Computed values

We ran PBEsol+D3(BJ) on a silver-for-zinc substitution (site 3 of 3) in Zn2MgO3 in Pmm2 (12.5% Ag) and found that its calculated largest eigenvalue gap in the neighborhood of the Fermi level is 0.902 eV and its calculated energy gap between occupied and unoccupied states is 0.000 eV. As measured, Zn2MgO3 (alloy, P63mc) has a band gap of 3.99 eV (film, optical transmission).